DFT results

Crystal & Space group & System & measured & Functional & Remark & Result \\
\hline
SnSi₃ & P4̄m2 & uniaxial strain ε = -0.8% along [100] & - & PBEsol & - & cell volume per atom 23.1 Å^3/atom \\
A15 Mo₃Al & Pm3̄n & - & - & r2SCAN & - & cell volume per atom 15.1 Å^3/atom \\
Pt & Fm-3m & - & plasma energy 6.6 eV (300 K, infrared Drude fit) & r2SCAN & - & DOS near EF (about ±0.2 eV) 1.736 states/eV per atom; average electron speed at the Fermi level 4.389 10⁵ m/s; directionally averaged bare plasma frequency 8.850 eV; orientationally averaged ρλ figure of merit 3.605 10⁻¹⁶ Ω m² \\
WSi & Pm3̄m & - & - & LDA & - & DOS near EF (about ±0.2 eV) 1.065 states/eV per atom; average electron speed at the Fermi level 4.703 10⁵ m/s \\
rhombohedral LaAlO₃ & R3̄c & - & a = 3.79 Å (pseudo-cubic perovskite, single crystal, pseudo-cubic lattice parameter), density 6.51 g/cm³ (pseudocubic perovskite, single crystal, 298 K) & r2SCAN & - & lattice parameter along the a axis 5.364 Å; lattice parameter c 13.10 Å; mass density 6.529 g/cc; nearest-neighbor distance averaged over all atoms 2.025 Å \\
AgCuSn & F-43m & on the lattice of AgCuAl & - & r2SCAN & - & bulk resistivity at room temperature 3.9 μΩ·cm \\
CdPb & P4/mmm & - & - & WC & doubtful: it includes the strain energy of another functional's geometry & mixing enthalpy (reference states: Pb and Cd, both in space group Fm3̄m) 63.68 meV/atom \\
TiSiC2 & P-4m2 & -1% biaxial strain in the (110) plane & - & rSCAN & - & cell volume per atom 11.6 Å^3/atom \\
hcp Ti & - & - & volume 17.66 Å³/atom (diffraction) & PW91 & - & cell volume per atom 17.3 Å^3/atom \\
MgCdSe₂ & P3m1 & - & - & PET-OMAD-S (machine-learned potential) & - & cell volume per atom 27.2 Å^3/atom \\
beta-Sn & I4₁/amd & - & C13 39.1 GPa (tetragonal, single crystal, 298 K), C33 90.6 GPa, C44 22 GPa (tetragonal, single crystal, 298 K, adiabatic), Poisson's ratio 0.36 & r2SCAN & - & single-crystal elastic constant C13 36.39 GPa; single-crystal elastic constant C33 90.76 GPa; single-crystal elastic constant C44 26.45 GPa; ν (Hill average) 0.309 \\
C15 ZrV₂ & - & - & Young's modulus 54.5 GPa (resonant ultrasound spectroscopy) & PET-MAD-S 1.6 (machine-learned potential) & - & GH 29.88 GPa; E_VRH 81.99 GPa; single-crystal elastic constant C11 166.7 GPa; single-crystal elastic constant C12 76.88 GPa; single-crystal elastic constant C44 22.62 GPa; ν (Hill average) 0.372 \\
BeCdSeTe & Pmm2 & - & - & PBE & - & cell volume per atom 25.8 Å^3/atom \\
Al2GaN3 & Immm & - & - & MACE-MPA-0 (machine-learned potential) & - & cell volume per atom 8.8 Å^3/atom \\
TiTaCu2 & P-6m2 & - & - & PBE & doubtful & average electron speed at the Fermi level 2.525 10⁵ m/s \\
AlB2-type ScB2 & P6/mmm & at 15 GPa & - & r2SCAN & - & DOS near EF (about ±0.2 eV) 0.268 states/eV per atom; average electron speed at the Fermi level 6.512 10⁵ m/s \\